Compound, Symmetry, System, Method, Remark, Result, observed
RbO3Cl, "R3m, rhombohedral", -, SevenNet-l3i5+D3(BJ) (machine-learned potential), -, formation enthalpy -0.84 eV per atom, formation enthalpy -93.8 kcal/mol (298 K)
ordered Ge0.25Si0.75, "P3m1, trigonal", -0.5% uniaxial strain along [0001], PBEsol, -, "elastic constant C33 204.4 GPa; elastic constant C44 46.02 GPa; ΔE vs. the undeformed cell 0.313 meV per atom; uniaxial stress (+ tensile, − compressive) -0.967 GPa; Poisson's ratio (Hill) 0.228; polycrystalline longitudinal sound velocity 7.265 km/s", -
NiAl2, "Cmcm, orthorhombic", -, PBEsol, -, lowest zone-center optical phonon frequency (negative if imaginary) 115.3 cm-1, -
NiSi2, Fm-3m, at 20 GPa, PBE, -, DOS within ~0.2 eV of EF 0.284 states/eV per atom; avg. Fermi velocity vF 6.117 10⁵ m/s, -
NbW, "Pm-3m, cubic", -, PBEsol, -, incompressibility 251 GPa, -
rock-salt SrSe, Fm-3m, "+1.5% uniaxial strain along [001], other dimensions held", PBE, -, computed band gap 2.61 eV, "unstrained SrSe (NaCl type, Fm-3m): optical gap 3.73 eV (300 K, absorption edge)"
B4 magnesium selenide, -, -, PBE+D3(BJ), -, computed minimum vertical band gap 2.786 eV, "MgSe (zinc blende, F-43m): band gap 4.05 eV (300 K)"
rock-salt zinc(II) oxide, -, at 6 GPa, r²SCAN, -, conduction-band effective mass 0.22 m_0, "ZnO (hexagonal (C6v), P63mc) at ambient pressure: electron mass 0.28 m_e (single crystal)"
diamond cubic silicon, -, at 3 GPa, PBEsol, -, mean atomic volume 19.5 Å³ per atom, Si (Fd-3m) at ambient pressure: volume 20.02 Å³/atom (diffraction)
BeCuS2, P-4m2, -, PBEsol, -, elastic constant C13 79.59 GPa; elastic constant C33 155.5 GPa; elastic constant C44 52.73 GPa; Poisson's ratio (Hill) 0.332; polycrystalline longitudinal sound velocity 6.210 km/s; aggregate shear-wave velocity VS 3.117 km/s, -
body-centered tetragonal indium, -, +1% biaxial strain in the (001) plane, AM05, -, "DOS within ~0.2 eV of EF 0.451 states/eV per atom; avg. Fermi velocity vF 15.21 10⁵ m/s; intraband plasma frequency ωp (isotropic average) 10.59 eV; ωp (basal plane) 10.70 eV; bare c-axis plasma frequency ωp,c 10.36 eV; directionally averaged resistivity–mean free path product 7.172 10⁻¹⁶ Ω m²", unstrained In (I4/mmm): plasma energy 10.9 eV (unrestricted Drude plus two-Lorentz fit)
TaTiRu2, "P4/mmm, tetragonal", -, MACE-MPA-0 (machine-learned potential), -, incompressibility 225 GPa, -
Zn2STe, P3m1, -3% biaxial strain in the (0001) plane, PBEsol, -, mean atomic volume 22.4 Å³ per atom, -
Ti2NbCN2, "I4mm, tetragonal", -, SevenNet-l3i5 (machine-learned potential), -, mean atomic volume 10.3 Å³ per atom, -
HfSiC2, "P3m1, trigonal", +1.6% biaxial strain in the (0001) plane, TASK, doubtful, orientationally averaged effective hole mass (harmonic average) 4.660 m_0, -
ordered In0.5Ga0.5N, "R-3m, rhombohedral", -, r²SCAN, -, orientationally averaged effective hole mass (harmonic average) 0.602 m_0, -
lithium zinc phosphide, "F-43m, cubic", -, GW (G0W0 from PBE), -, computed band gap 1.79 eV, band gap 2.04 eV (optical measurement at room temperature)
AlB2-type TaB2, P6/mmm, at 9 GPa, PBEsol, without LO-TO splitting, highest Γ-point phonon frequency 852 cm-1, -
hcp zinc, "P63/mmc, hexagonal", -, PBEsol, -, "DOS within ~0.2 eV of EF 0.194 states/eV per atom; avg. Fermi velocity vF 13.59 10⁵ m/s; intraband plasma frequency ωp (isotropic average) 9.098 eV; ωp (basal plane) 8.051 eV; bare c-axis plasma frequency ωp,c 10.89 eV; directionally averaged resistivity–mean free path product 9.421 10⁻¹⁶ Ω m²", plasma energy 10 eV
RuCoSi2, "P4/mmm, tetragonal", -, PBEsol, -, incompressibility 256 GPa, -
ordered BeTe0.75Se0.25, "P-43m, cubic", -, rSCAN, -, mean atomic volume 21.2 Å³ per atom, -
AlB2-type scandium diboride, -, -, r²SCAN, -, product of resistivity and electron mean free path in the ab plane 9.982 10⁻¹⁶ Ω m²; ρ0λ along c 12.19 10⁻¹⁶ Ω m², -
rhombohedral Sb, R-3m, -, r²SCAN, -, "intraband plasma frequency ωp (isotropic average) 2.429 eV; ωp (basal plane) 2.753 eV; bare c-axis plasma frequency ωp,c 1.595 eV; directionally averaged resistivity–mean free path product 79.05 10⁻¹⁶ Ω m²; product of resistivity and electron mean free path in the ab plane 63.00 10⁻¹⁶ Ω m²; ρ0λ along c 161.1 10⁻¹⁶ Ω m²", -
zinc-blende gallium antimonide, "F-43m, cubic", -, PBEsol on HSE06 bands + SOC, -, electron mobility averaged over all directions at 300 K 34160 cm²/Vs; μp at 300 K (isotropic average) 932.5 cm²/Vs, "electron mobility 5000 cm²/(V s) (295 K), hole mobility 1400 cm²/(V s) (ZnS type)"
PbGeSeTe, R3m, -, HSE06@PBE, -, computed band gap 0.73 eV, -
antifluorite rubidium selenide, -, -, PBEsol, -, Poisson's ratio (Hill) 0.303; polycrystalline longitudinal sound velocity 2.744 km/s; aggregate shear-wave velocity VS 1.459 km/s; elastic Debye temperature θD 139.7 K, -
rock-salt lithium chloride, -, at 4 GPa, PBEsol, -, conduction-band effective mass 0.42 m_0, -
Al2AsSb, P-4m2, -, GW (G0W0 from PBE), -, computed minimum vertical band gap 1.390 eV, -
LiCo2Ge, "Fm-3m, cubic", -, PBEsol, -, mean atomic volume 10.5 Å³ per atom, volume 11.41 Å³/atom (diffraction)
c-boron phosphide, -, -, PBEsol, -, formation enthalpy -0.44 eV per atom, "formation enthalpy -27.6 kcal/mol (cubic, 298 K)"
hcp rhenium, "P63/mmc, hexagonal", -, PBEsol, doubtful, avg. Fermi velocity vF 5.164 10⁵ m/s, -
SnCdZnTe3, "P3m1, trigonal", -, PET-OMAD-S (machine-learned potential), without LO-TO splitting, highest Γ-point phonon frequency 167 cm-1, -